Computed values

Zn5STe4 (R3m), +2.4% (0001) biaxial strain
functional: Stillinger-Weber (force field)
V/N: 27.3 Å³/atom

VTaLiNaO6 (R3), -1.2% (11-20) biaxial strain
functional: PET-OMAD-S+D3(BJ) (machine-learned potential)
V/N: 10.2 Å³/atom

B1 caesium bromide
functional: PET-MAD-S 1.6 (machine-learned potential)
V/N: 48.9 Å³/atom

Zn2Cs2Sb2SeS5 (Cm)
functional: LDA
V/N: 26.5 Å³/atom

LaCu2 (P6/mmm), at 3 GPa
functional: PBE
V/N: 20.1 Å³/atom
measured: LaCu2 (P6/mmm) at ambient pressure: volume 20.81 Å³/atom (diffraction)

PbSnBa2O6 (P4/mmm)
functional: PBEsol
V/N: 15.0 Å³/atom

Cd4Mg3ZnTe8 (I-4m2), at 0.5 GPa
functional: MACE-MPA-0+D3(BJ) (machine-learned potential)
V/N: 33.2 Å³/atom

NbP (P63/mmc), started as NiAs type
functional: LDA
V/N: 15.2 Å³/atom

rock-salt boron nitride
functional: rev-vdW-DF2
V/N: 5.4 Å³/atom
measured: BN (F-43m): volume 5.91 Å³/atom (diffraction)

CrFeLaO4 (R3m)
functional: PET-OMat-S (machine-learned potential)
V/N: 14.3 Å³/atom

FeCo (P-6m2), -1.5% (0001) biaxial strain
functional: MEAM (force field)
V/N: 11.2 Å³/atom
measured: unstrained FeCo (Pm-3m): volume 11.66 Å³/atom (diffraction)

BaAl2SnO6 (R32)
functional: rigid-ion Morse (force field)
V/N: 11.1 Å³/atom

CoPtFe2 (Pmmm)
functional: RPBE
remark: doubtful: it relaxed to a cell whose proportions differ from the given one's by over 8%
V/N: 13.3 Å³/atom

Al3GaSb4 (P-43m)
functional: PET-OMAD-S (machine-learned potential)
V/N: 29.0 Å³/atom

ZrHfSrCaO6 (F-43m)
functional: PBE
V/N: 14.2 Å³/atom

L10 iron palladium, spins antiparallel between neighbouring (100) planes
functional: PBEsol
V/N: 13.2 Å³/atom

chalcopyrite cadmium silicon diarsenide
functional: PBE+D3(BJ)
V/N: 24.0 Å³/atom

Sn (Fm-3m)
functional: LDA
V/N: 26.6 Å³/atom
measured: Sn (I41/amd): volume 27.05 Å³/atom (diffraction)

Ba2ScNbO6 (P4/mmm)
functional: SevenNet-l3i5 (machine-learned potential)
V/N: 14.6 Å³/atom

BiCuSCl2 (Cmcm), -1% [010] uniaxial strain
functional: PBE
V/N: 22.6 Å³/atom
measured: unstrained BiCuSCl2 (Cmcm): volume 21.81 Å³/atom (diffraction)

ZrHf3O8 (Amm2), -1.6% [010] uniaxial strain
functional: PBEsol
V/N: 10.8 Å³/atom

HfO2 (hafnium dioxide) (P-3m1)
functional: PBE+D3(BJ)
V/N: 13.9 Å³/atom
measured: HfO2 (P21/c): volume 11.53 Å³/atom (diffraction)

Mo7WN8 (Cm), 9 GPa
functional: revPBE
V/N: 10.0 Å³/atom

Fe3Sn (Pm-3m)
functional: PBE
V/N: 13.8 Å³/atom
measured: Fe3Sn (P63/mmc): volume 13.98 Å³/atom (diffraction)

Mg2ZnO3 (P-6m2), -1% biaxial strain in the (0001) plane
functional: PBE
V/N: 11.4 Å³/atom

FeNi3 (R-3m), -1% (0001) biaxial strain
functional: EAM (force field)
V/N: 10.9 Å³/atom
measured: unstrained FeNi3 (Pm-3m): volume 11.14 Å³/atom (diffraction)

AuLiSb (P4/nmm)
functional: r2SCAN
V/N: 22.4 Å³/atom

ZnNi4O5 (Immm)
functional: PBEsol
V/N: 9.0 Å³/atom

Ga4Te3Se (P3m1), +1% [0001] uniaxial strain
functional: PBE+D3(BJ)
V/N: 28.8 Å³/atom

Al2ScLaO6 (R32)
functional: SevenNet-0 (machine-learned potential)
V/N: 10.5 Å³/atom

AlTi4SiC2 (Pm)
functional: PBEsol
V/N: 13.1 Å³/atom

Al3As2P (P3m1)
functional: PET-MAD-S 1.6 (machine-learned potential)
V/N: 22.1 Å³/atom